Computed values

NaAu5Ga3 (C2); r²SCAN; density: 10.47 g/cm³; cohesive energy: 3.17 eV/atom; states at Fermi level: 0.216 per eV per atom
anti-Th3P4-type La4Sb3; r²SCAN; volume: 32.8 Å³/atom [measured: volume 32.08 Å³/atom (diffraction)]
In7Zr2Se6Cl9 (P-6); HSE06+D3; volume: 29.0 Å³/atom
Li2UO4 (Pbam); r²SCAN; volume: 11.7 Å³/atom [measured: Li2UO4 (Pnma): volume 11.73 Å³/atom (diffraction)]
ThTe5 (Cmcm); r2SCAN+rVV10; density: 7.40 g/cm³; energy above competing phases: 103 meV/atom; cohesive energy: 3.80 eV/atom; states at Fermi level: 0.48 per eV per atom
Cs2K8U5O20 (I4/mmm); r2SCAN+rVV10; lowest optical vibration: 11 cm⁻¹; highest vibration at Γ, with the longitudinal shift: 787 cm⁻¹; frequency of K in step with its own copies: 124 cm⁻¹
ZnSb2O3Cl2 (R32); r2SCAN+D4; volume: 19.5 Å³/atom [measured: ZnSb2O3Cl2 (Pnma): volume 19.29 Å³/atom (298 K, diffraction)]
LiAlGe2As4 (I-4); r2SCAN+rVV10; formation energy: -0.30 eV/atom
Mg2HfB6 (P6/mmm); r2SCAN+rVV10; width of the hyperbolic range of photon energy: 0.00 eV; chroma C*: 8; lightness L*: 69; redness a*: 6; yellowness b*: 5; least plasma energy over polarisations: 4.24 eV
K2BaSbH (P4/mmm); r²SCAN; electron effective mass: 0.44 m_e
K2TlCl3 (P4/mmm); HSE; calculated band gap: 4.60 eV
CsSbO2 (C2/c); r²SCAN; density: 4.94 g/cm³; energy above competing phases: -37 meV/atom; cohesive energy: 3.86 eV/atom
Li4Ca3(CO3)5 (R32); r²SCAN; volume: 11.5 Å³/atom
Mg4Be3Si3O13 (P-43n); r2SCAN+rVV10; density: 2.77 g/cm³; cohesive energy: 6.10 eV/atom
BiNbO4 (I4_1/a); r²SCAN; calculated band gap: 3.23 eV [measured: BiNbO4 (phase not stated): band gap 2.6 eV]
Y2PI2 (P-3m1); phonons alone in PBEsol, at 300 K; mean free path of electrons at 300 K: 11.3 nm